When hexagonal GaInO<sub>3</sub> is calculated with DFT (LDA), the calculated band-gap energy is 1.47 eV. Measurements on GaInO3 (β-Ga2O3 type, C2/m) find a band gap of 3.3 eV (approximate).

When In2GaAl3P6 [Cm] is calculated with DFT-PBE, the calculated lowest direct bandgap is 1.555 eV.

When Cu<sub>5</sub>MgO<sub>6</sub> [P3m1] is calculated with MACE-MPA-0 (machine-learned potential), the compression modulus is 129 GPa.

We ran DFT-PBE on Cd<sub>3</sub>STe<sub>2</sub> [Cm] (+1.2% biaxial strain in the (001) plane) and found that its calculated lowest direct bandgap is 0.254 eV.

We ran DFT-PBEsol on Al<sub>3</sub>Ga<sub>4</sub>P<sub>7</sub> [R3m] and found that its conduction-band effective mass is 0.36 m_e.

When Zn<sub>3</sub>HgSe<sub>2</sub>Te<sub>2</sub> [Pmm2] (+1% uniaxial strain along [100]) is calculated with PBE0@PBE, the calculated band-gap energy is 1.95 eV.

When Cu<sub>4</sub>Ni<sub>3</sub> [I4/mmm] (at 8 GPa) is calculated with EAM (force field), the atomic volume is 11.0 Å3/atom.

When AlGaAs<sub>2</sub> [Cm] is calculated with DFT (LDA), the conduction-band effective mass is 0.06 m_e.

We ran DFT-PBEsol on beta-dichromium nitride [P-31m] and found that its density of states within about 0.2 eV of the Fermi energy is 1.015 states/eV per atom.

When TaZnN<sub>2</sub> [P-6m2] is calculated with WC, the calculated band-gap energy is 0.00 eV.

When WTaS<sub>2</sub>Se<sub>2</sub> [P-6m2] is calculated with LAK, the density of states within about 0.2 eV of the Fermi energy is 0.416 states/eV per atom.

We ran rigid-ion Morse (force field) on SnTiCa<sub>2</sub>O<sub>6</sub> [P4/mmm] and found that its atomic volume is 12.2 Å3/atom.

We ran PBE+D3(BJ) on In₄TeSeS₂ [P3m1] (P3m1 chemical order, 25% hetero-pairs) and found that its atomic volume is 29.3 Å3/atom.

When InAlAsSb [Pmm2] is calculated with hybrid DFT (HSE06), the calculated band-gap energy is 0.54 eV.

When Al<sub>2</sub>GaAs<sub>3</sub> [P3m1] is calculated with GW (G0W0@LDA), the calculated lowest direct bandgap is 1.634 eV.

We ran DFT (LDA) on copper and found that its compression modulus is 189 GPa. In experiments on it, the bulk modulus is 137 GPa (fcc).

When Ti<sub>2</sub>KCP [P4mm] is calculated with PET-OMAD-S (machine-learned potential), the lowest q = 0 optical phonon frequency ν<sub>opt</sub> (minus sign if imaginary) is 80.70 cm^-1.

When CoRuSi<sub>2</sub> [P2<sub>1</sub>] is calculated with rev-vdW-DF2, the magnetic moment per atom is 0.16 μ_B/atom.

We ran DFT-PBEsol on GeC<sub>3</sub>O<sub>8</sub> [C2] and found that its lowest q = 0 optical phonon frequency ν<sub>opt</sub> (minus sign if imaginary) is 143.8 cm^-1, its mean clamped-ion dielectric constant is 3.356 and its n<sub>avg</sub> (long-wavelength limit, mean over directions) is 1.832.

We ran DFT-PBEsol on SnZnCo<sub>2</sub> [P4/mmm] (spins alternating (001) planes) and found that its atomic volume is 13.0 Å3/atom.

When Si<sub>3</sub>C<sub>2</sub>Ge [Cm] is calculated with PET-MAD-S 1.6 (machine-learned potential), the compression modulus is 151 GPa.

We ran DFT (r2SCAN) on VIr2TaO8 [Cmm2] and found that its atomic volume is 10.8 Å3/atom.

When Zn<sub>3</sub>MgO<sub>4</sub> [Amm2] (-2.4% uniaxial strain along [010], other dimensions held) is calculated with HSE06@PBE, the calculated band-gap energy is 3.05 eV. Measurements on Mg0.25Zn0.75O (alloy, wurtzite, P63mc) find a band gap of 3.8 eV (film, 300 K, optical absorption).

We ran PBE+D3(BJ) on Ga2TeSe [R3m] (at 4 GPa) and found that its lowest q = 0 optical phonon frequency ν<sub>opt</sub> (minus sign if imaginary) is 50.17 cm^-1.

We ran PBE+U on Mo<sub>2</sub>Mn<sub>2</sub>O<sub>7</sub> [Fdd2] and found that its magnetic moment per atom is 0.73 μ_B/atom.

When B2 CuPd [Pm-3m] (at 12 GPa) is calculated with revPBE, the mean Fermi speed is 3.917 10⁵ m/s.

When CdCsClI<sub>2</sub> [Pmmm] (-0.5% biaxial strain in the (010) plane) is calculated with DFT (LDA), the hole conductivity effective mass (directional harmonic mean) is 0.583 m_e.

When Cd2STe [P3m1] (+0.5% uniaxial strain along [11-20]) is calculated with hybrid DFT (HSE06), the calculated band-gap energy is 0.83 eV.

When Zr3CN2 [C2/m] (C2/m order with 50% unlike pairs) is calculated with SevenNet-l3i5 (machine-learned potential), the configurational energy relative to the ordered C2/m structure containing 44% unlike pairs is 1.209 meV per atom.

We ran DFT-PBEsol on Ti3SiO8 [C2/m] and found that its calculated band-gap energy is 1.44 eV.

When zirconium dialuminide [Fddd] is calculated with DFT-PBEsol, the lowest q = 0 optical phonon frequency ν<sub>opt</sub> (minus sign if imaginary) is -79.88 cm^-1.

When Zn<sub>2</sub>GeTe<sub>3</sub> [P3m1] is calculated with rSCAN, the calculated band-gap energy is 0.91 eV.